Simulation summary

With GFN1-xTB (tight binding), we obtain for MoSSe (space group P-6m2) (remark: doubtful: it relaxed to a cell whose proportions differ from the given one's by over 8%) a volume per atom of 19.0 Å3/atom.
Calculations on Li2CoCl4 (lithium cobalt chloride) (space group Cmmm) (+1.5% uniaxial strain parallel to [010]) with SevenNet-l3i5 (machine-learned potential) yield a volume per atom of 19.5 Å3/atom.
Calculations on intermetallic NbW2Mo2 (space group Fmm2) (-0.75% biaxial strain parallel to (001)) with MACE-MPA-0 (machine-learned potential) yield a volume per atom of 16.2 Å3/atom.
Calculations on InNO4 (space group P3221) (-3% uniaxial strain parallel to [11-20]) with SevenNet-0 (machine-learned potential) yield a volume per atom of 11.0 Å3/atom.
Calculations on Ga4PAs3 (space group P3m1) with PW91 yield a volume per atom of 23.2 Å3/atom.
With r²SCAN, we obtain for intermetallic ReCuPt4Ga2 (space group R-3m) (remark: doubtful) a volume per atom of 14.8 Å3/atom.
Calculations on Pt2NiCu3 (space group P-3m1) (-1% biaxial strain in the (0001) plane) with EAM (force field) yield a volume per atom of 12.3 Å3/atom.
With PET-OMAD-S (machine-learned potential), we obtain for HfTiN2 (hafnium titanium nitride) (space group P4/mmm) a volume per atom of 10.4 Å3/atom.
With MACE-MPA-0 (machine-learned potential), we obtain for MnCo4Ni3 (space group P-4m2) (+2% uniaxial strain along [001]) a volume per atom of 11.3 Å3/atom.
With PET-OMAD-S (machine-learned potential), we obtain for Sr3Ru2O5Br2 (space group I4/mmm) (-1.5% biaxial strain parallel to (001)) a volume per atom of 17.1 Å3/atom.
With r²SCAN, we obtain for HfTa2C2Si (space group P-3m1) (under 5 GPa) a volume per atom of 13.2 Å3/atom.
Calculations on cubic K2SnBr6 (space group Fm-3m) with GGA-PBEsol yield a volume per atom of 32.4 Å3/atom.
Calculations on IrPt3Si4 (iridium platinum silicide) (space group Pm) (-2.25% biaxial strain parallel to (001)) with GGA-PBE yield a volume per atom of 14.7 Å3/atom.
Calculations on Ga3Al2N5 (gallium aluminum nitride) (space group R3m) (+1.5% biaxial strain parallel to (0001)) with r²SCAN yield a volume per atom of 11.3 Å3/atom.
Calculations on TlCu4Se3 (space group P4/mmm) (-2% uniaxial strain along [001]) with DFT-LDA yield a volume per atom of 18.1 Å3/atom.
With PBE+D3(BJ), we obtain for CdCl2-type NiCl2 (-3% biaxial strain parallel to (0001)) a volume per atom of 18.8 Å3/atom. Experiment gives unstrained NiCl2 (R-3m) a volume of 20.31 Å³/atom (diffraction).